Formula, Symmetry, Case, Theory, Atomic volume [Å3/atom], experiment
zinc-blende InSb, F-43m, +2% uniaxial strain along [110], r2SCAN meta-GGA, 35.5, unstrained InSb (F-43m): volume = 34.12 Å³/atom (diffraction)
I2MoO2, "C2/c, No. 15", at 4 GPa, rVV10, 23.2, -
Ag2CaSe4Sn, "I-42m, No. 121", -, HSE06 hybrid DFT, 29.7, -
strontium orthogermanate, "P2_1/m, No. 11", -, rigid-ion Morse (force field), 16.8, -
T2-MgAl2C2, P-3m1, -, PET-OMAD-S (machine-learned potential), 11.3, "volume = 11.49 Å³/atom (298 K, diffraction)"
Ag2In2Te3Se, C2, -, HISS+SOC, 32.2, -
In2TaNbO8, P2, -1.5% biaxial strain in the (010) plane, r2SCAN meta-GGA, 11.9, -
stannite Cu2SiTe4Zn, "I-42m, No. 121", -0.75% uniaxial strain along [110], DFT (PBEsol), 25.9, -
BaSiSe3, C2/m, -, HSE06 hybrid DFT, 29.4, -
Ni5PdSn2, "I4/mmm, No. 139", -, PET-OMAD-S (machine-learned potential), 13.0, -
BiCl6Li2Rb, "R-3, No. 148", -, r2SCAN meta-GGA, 30.2, -
YCd2PO6, R-3, -, r²SCAN+rVV10, 11.1, -
Ag2CdTe4V, "I-42m, No. 121", -, TM, 30.9, -
ordered Mg0.25Hg0.75Se, "Pm-3m, No. 221", -, HSE06 hybrid DFT, 22.9, -
rock-salt ScP, Fm-3m, -, DFT (PBEsol), 18.1, volume = 18.74 Å³/atom (diffraction)
BiLiOSe, "P4/nmm, No. 129", -0.75% biaxial strain in the (001) plane, MS1, 17.6, -
MoN4TaW2, "Amm2, No. 38", -, PET-MAD-S 1.6 (machine-learned potential), 10.3, -
CuSi, "Immm, No. 71", at 10 GPa, r²SCAN+rVV10, 12.8, -
TiGeSi2O8, Immm, -, r²SCAN+D3(BJ), 8.8, -
BePbSb4SnZn, "I-4, No. 82", -, r2SCAN meta-GGA, 30.4, -
cadmium niobate, "Fd-3m, No. 227", -, DFT (PBEsol), 12.6, volume = 12.67 Å³/atom (diffraction)
CsC2O2, C2/m, -, DFT (PBEsol), 18.7, -
MgLuZn, P-62m, -, rMS-RPBEl, 21.6, -
Cs4ZnAs2, R-3m, -, HSE06 hybrid DFT, 46.7, -
AlCoHfRu, "F-43m, No. 216", -, DFT (PBEsol), 14.1, -
AlGa4N6Y, "P3m1, No. 156", -, LAK, 12.6, -
CN4Nb2Ta3, "P-6m2, No. 187", -, DFT (PBEsol), 10.8, -
rubidium hexachlorozirconate, "R-3, No. 148", +2.4% biaxial strain in the (11-20) plane, HSE06+D3(BJ), 28.9, unstrained Rb2ZrCl6 (Fm-3m): volume = 29.29 Å³/atom (diffraction)
CuMo, "P4/mmm, No. 123", -, PET-OMAD-S (machine-learned potential), 13.4, -
half-Heusler BiCuMg, -, at 3 GPa, HISS, 20.6, -
beta-CuPd, -, -1% biaxial strain in the (111) plane, DFT-LDA, 12.5, unstrained CuPd (Pm-3m): volume = 13.34 Å³/atom (diffraction)
ordered BeZn0.5Hg0.5S2, "P-42m, No. 111", -0.5% biaxial strain in the (001) plane, DFT (PBEsol), 17.7, -